First-principles data

According to a learned potential, which relaxed it where DFT didn't, C2N6Nb2Ti5 (space group P4/mmm, tetragonal) has a MLIP-relaxed volume of 10.34 Å³ per atom, an E_form (relaxed and evaluated with an ML potential) of -1.265 eV per atom and a ML-potential energy above competing phases at the potential's own optimised structure of 195 meV/atom.

At the r²SCAN+rVV10 level, the (100) surface of ThRuSi3 (space group I4mm) shows a surface energy per unit area of 1.74 J/m^2.

According to HSE (33% exact exchange) with PBEsol spin-orbit shift, a crystal of ZnSe with sodium doping of 10^20.7 per cm³, thermally annealed at 500 °C following 1000 °C growth at anion share 1 under hydrogen at 10^−1 bar has an acceptor ionization energy of 0.0820 eV.

According to r2SCAN, F5TlZr (space group P2_1/c, monoclinic) has a volume of 15.0 Å³ per atom. In experiments on F5TlZr (P21/c), the volume is 15.10 Å³/atom (diffraction).

According to r²SCAN+rVV10, Al2Pt3Th (space group P6/mmm, hexagonal) has a ΔH_f of -1.08 eV per atom.

According to the study of a defect (r²SCAN, against HSE06's band edges, with one trapped carrier's self-interaction removed), interstitial H (H(i)) in AsCa3Sb (space group Pnma, orthorhombic) has a ΔE_f of the defect at midgap under optimal growth conditions for its formation of 0.25 eV.

At the DD-r²SCANH with spin-orbit coupling level, F4Na2Pd (space group P2_1/c, monoclinic) shows an offset of the lowest direct gap above the band gap computed with DD-r²SCANH of 0.15 eV.

At the r2SCAN level, Mg2Rh (space group I4/mmm, tetragonal) shows a volume of 16.8 Å³ per atom.